Computed values

LDA gives Sn4C9Si3 [P3m1] (+2.4% biaxial strain in the (0001) plane) a calculated band gap of 0.00 eV.

PBE0 predicts that titania (TiO2) [No. 154] has a calculated band gap of 5.69 eV. In experiments on TiO2 (TiO2(B)), the band gap is 3.0 eV (n-type).

HSEsol gives GeSi5 [No. 51] (at a pressure of 1.5 GPa) a calculated band gap of 1.11 eV.

PBE gives Tl2O3 [R-3c] a calculated band gap of 0.00 eV. Experiment gives Tl2O3 (Ia-3) an optical gap of 1.6 eV.

HSE06+D3(BJ)-ATM gives orthorhombic tridymite (silicon dioxide) [No. 20] (+4.5% uniaxial deformation along [010]) a calculated band gap of 7.22 eV. As measured, unstrained SiO2 (amorphous) has a band gap of 8.9 eV (approximate).

LDA gives SnCd3Br8 [No. 187] (same cell size and shape as SnGe3Br8) a calculated band gap of 1.33 eV.

GW (G0W0@PBE) predicts that LiCoOSe [R3m] (at 6 GPa) has a calculated band gap of 0.88 eV.

HSE06@PBE predicts that Ba2ZnS3 [No. 62] (-1.5% (001) biaxial strain, out-of-plane dimension fixed) has a calculated band gap of 2.98 eV. In experiments on unstrained Ba2ZnS3 (Pnma), the band gap is 3.18 eV (powder, optical absorption spectrum).

HSE06 gives magnesium metagermanate (MgGeO3) [No. 155] ((0001) biaxial strain, ε = +2.4%) a calculated band gap of 4.41 eV. Measurements on unstrained MgGeO3 (Pbca) find an optical gap of 5.68 eV (polycrystal, 295 K, diffuse reflectance).

PBEsol gives TiSnS3Se [No. 156] a calculated band gap of 0.00 eV.

GW (G0W0@PBE) predicts that magnesium metatitanate (MgTiO3) [No. 99] has a calculated band gap of 4.47 eV. When MgTiO3 (R-3) is measured, the band gap is 3.7 eV (298 K).

rev-vdW-DF2 predicts that ferrous selenide (FeSe) [No. 67] ((001) biaxial strain, ε = -1.2%) has a calculated band gap of 0.00 eV.